When rubidium potassium gold bromide (Rb3KAu3Br) in R-3m, #166 is calculated with r2SCAN meta-GGA, the volume is 34.1 Å³/atom.
When hcp Re in P63/mmc is calculated with r2SCAN meta-GGA, the volume is 14.7 Å³/atom. In the lab, Re (P63/mmc) shows a volume of 14.71 Å³/atom (diffraction).
When NaZn2O2 in I4/mmm is calculated with r2SCAN meta-GGA, the volume is 15.5 Å³/atom.
When cesium cobalt platinum telluride (Cs2Co2PtTe6) in P21/c, #14 is calculated with DFT (PBEsol), the volume is 30.9 Å³/atom.
When Ag2Hg3Ga2S2Cl6 in P-1, #2 is calculated with HSEsol, the volume is 27.1 Å³/atom.
We ran r2SCAN meta-GGA on tantalum carbide (TaC) in I41md, #109 and found that its volume is 11.5 Å³/atom. In the lab, TaC (Fm-3m) shows a volume of 11.04 Å³/atom (diffraction).
We ran r2SCAN meta-GGA on Rb4Zn6Ga4SnSb12 in I-43m and found that its volume is 28.5 Å³/atom.
When MnPtGa intermetallic in F-43m, #216 is calculated with r2SCAN meta-GGA, the volume is 17.7 Å³/atom. When MnPtGa (P63/mmc) is measured, the volume is 15.08 Å³/atom (diffraction).
We ran r²SCANh on lead titanium oxide (PbTiO3) in R-3, #148 and found that its volume is 16.5 Å³/atom. Experimentally, PbTiO3 (P4mm) has a volume of 12.68 Å³/atom (298 K, diffraction).
When AlSiCN in P3m1, #156 is calculated with r2SCAN meta-GGA, the volume is 10.4 Å³/atom.
We ran revTPSS on tantalum ruthenium carbide (TaRu3C) in Pm-3m, #221 and found that its volume is 12.9 Å³/atom.
We ran r²SCAN+U on VWO4 in I41md and found that its volume is 10.9 Å³/atom.
We ran r²SCAN+rVV10 on AgHgCdInS4 in Pc, #7 and found that its volume is 24.8 Å³/atom.
When barium carbide (BaC6) in P63/mmc, #194 is calculated with r2SCAN meta-GGA, the volume is 12.2 Å³/atom.
When NaLiTlBi intermetallic in F-43m, #216 is calculated with r²SCAN+rVV10, the volume is 24.9 Å³/atom.
When BaLaTaVO6 in Pc, #7 is calculated with r²SCAN+U, the volume is 13.3 Å³/atom.
We ran vdW-DF-cx on IrTe2 in P-3m1 and found that its volume is 24.0 Å³/atom. Measurements on IrTe2 (C2) find a volume of 23.77 Å³/atom (100 K, diffraction).
When Sr3Y3N5 in Cm is calculated with DFT (PBEsol), the volume is 18.1 Å³/atom.
When Na6AgF12 in P-1 is calculated with r2SCAN meta-GGA, the volume is 13.5 Å³/atom.
We ran optB86b-vdW on Tl2In intermetallic in Immm, #71 and found that its volume is 28.4 Å³/atom.
When strontium cobalt nitride (SrCoN) in Cmcm, #63 is calculated with r2SCAN meta-GGA, the volume is 18.7 Å³/atom.
We ran r²SCAN+rVV10 on SnSe2 in R-3m and found that its volume is 26.8 Å³/atom. Measurements on SnSe2 (P-3m1) find a volume of 25.73 Å³/atom (diffraction).
We ran r²SCAN+U on MoSiO4 in Cc, #9 and found that its volume is 10.5 Å³/atom.
We ran r2SCAN meta-GGA on Na4AgAu intermetallic in P4/mcc, #124 and found that its volume is 25.7 Å³/atom.